* AlCu2InO4 in P-3m1, (11-20) surface, 7.8 Å film: HSE06 conduction band minimum below the vacuum level 3.75 eV
* (010) orthorhombic Pb3HgSeTe3 surface in Amm2, No. 38, slab thickness = 12.1 Å: rSCAN conduction band minimum below the vacuum level 3.78 eV
* trigonal WSeTe in P-3m1, No. 164, two-dimensional crystal, layer count 3: PBE (remark: doubtful) conduction band minimum below the vacuum level 3.40 eV
* trigonal barium antimonate (BaSb2O6) in P-31m, No. 162, (11-20)-oriented surface, slab thickness = 5.4 Å: r²SCAN conduction band minimum below the vacuum level 3.19 eV
* α-SnS in Pnma, (010) surface, 6.0 Å film: PBE conduction band minimum below the vacuum level 4.28 eV; vs experiment: SnS (Pnma): electron affinity 3.65 eV (single crystal, 300 K, XPS and IPES)
* (110) chalcopyrite zinc tin arsenide surface, slab thickness = 4.1 Å: r²SCAN conduction band minimum below the vacuum level 4.20 eV
* lithium hydroxide (LiOH), neutral H monovacancy (VH) in a sheet, 24-atom supercell: HSE03 (remark: doubtful) conduction band minimum below the vacuum level 3.25 eV
* (101) tetragonal Li2PdH4 surface in I4/mmm, No. 139, slab thickness = 7.4 Å: PBE conduction band minimum below the vacuum level 3.53 eV
* InGaAlAs3, (100) surface slab, thickness ≈ 8 Å, indexed as {100} in the underlying tetragonal cell: PW91 conduction band minimum below the vacuum level 4.05 eV
* delta-GaSe in P63mc, sheet, 1 layer: r2SCAN+D3(BJ) conduction band minimum below the vacuum level 3.50 eV; vs experiment: GaSe (phase not stated): electron affinity 3.35 eV
* (100) tetragonal CdZn2S3 surface in I-4m2, No. 119, slab thickness = 5.9 Å: PBE conduction band minimum below the vacuum level 3.91 eV
* rhombohedral bismuth telluride (Bi2Te3) in R-3m, No. 166, two-dimensional crystal, layer count 2: LDA conduction band minimum below the vacuum level 4.70 eV; vs experiment: Bi2Te3 (R-3m): electron affinity 5.2 eV
* (11-20) trigonal Zn3SSeTe surface in P3m1, No. 156, slab thickness = 6.1 Å: PBE conduction band minimum below the vacuum level 3.70 eV
* (11-20) trigonal GaAlNAs surface in P3m1, No. 156, slab thickness = 3.6 Å: PW91 conduction band minimum below the vacuum level 3.06 eV
* In2SbBi in R3m, (11-20) surface, 7.2 Å film: PW91 conduction band minimum below the vacuum level 4.01 eV
* (100) orthorhombic ordered In0.5Ga0.5N surface in Pmn21, No. 31, slab thickness = 5.0 Å: PBEsol conduction band minimum below the vacuum level 4.75 eV
* ordered AlSe0.5S0.5, neutral S monovacancy (VS) in a sheet, 36-atom supercell: LDA conduction band minimum below the vacuum level 4.59 eV
* (010) monoclinic ordered Si0.5Sn0.5 surface in Cm, No. 8, 8.4 Å thick hydrogen-passivated film: r²SCAN conduction band minimum below the vacuum level 3.51 eV
* orthorhombic tantalum pentoxide (Ta2O5) in Cmmm, No. 65, (010)-oriented surface, slab thickness = 6.5 Å: HSE06@PBE conduction band minimum below the vacuum level 3.03 eV; vs experiment: Ta2O5 (phase not stated): electron affinity 3.3 eV
* orthorhombic vanadium(III) oxychloride (VOCl) in Pmmn, No. 59, two-dimensional crystal, 1L nanosheet: r2SCAN+D3(BJ) conduction band minimum below the vacuum level 5.54 eV
* α-germanium selenide, two-dimensional crystal, layer count 3: LDA conduction band minimum below the vacuum level 3.92 eV; vs experiment: GeSe (Pnma): electron affinity 4.27 eV (ionisation energy less the band gap)
* ordered InP0.5Sb0.5, (11-20) surface slab, t_film ≈ 9 Å, surface ∥ parent {110}_cubic, outermost Sb → As: PBEsol conduction band minimum below the vacuum level 4.09 eV
* (11-20) trigonal ordered ZnS0.5Se0.5 surface in P3m1, No. 156, slab thickness = 9.9 Å: PBE conduction band minimum below the vacuum level 3.77 eV
* (101) ThCr2Si2-type BaRu2As2 surface, slab thickness = 3.9 Å: PBEsol conduction band minimum below the vacuum level 4.24 eV
* monoclinic ordered SnS0.75Se1.25 in Pm, No. 6, two-dimensional crystal, 1L nanosheet: rev-vdW-DF2 (remark: doubtful) conduction band minimum below the vacuum level 5.39 eV
* Ge2SeTe in Cm, (010) surface, 8.1 Å film: PBEsol conduction band minimum below the vacuum level 4.15 eV
* rhombohedral SnBiSbTe4 in R3m, No. 160, two-dimensional crystal, 1L nanosheet: LDA conduction band minimum below the vacuum level 4.47 eV
* CuCl, (110) film, about 9 Å thick: PBE+D3(BJ) conduction band minimum below the vacuum level 4.02 eV
* ZrS2, neutral Zr vacancy in a sheet, 36-atom cell: PW91 (remark: doubtful) conduction band minimum below the vacuum level 5.12 eV
* (11-20) rhombohedral ordered In0.4Al0.6As surface in R3m, No. 160, slab thickness = 4.1 Å: PBE conduction band minimum below the vacuum level 3.44 eV
* SrCd2Sb2, (11-20) surface slab, about 9 Å thick, with phosphorus in place of the outermost antimony: r²SCAN conduction band minimum below the vacuum level 2.85 eV
* LaAlH6 in R-3m, (11-20) surface, 9.7 Å film: r²SCAN conduction band minimum below the vacuum level 2.96 eV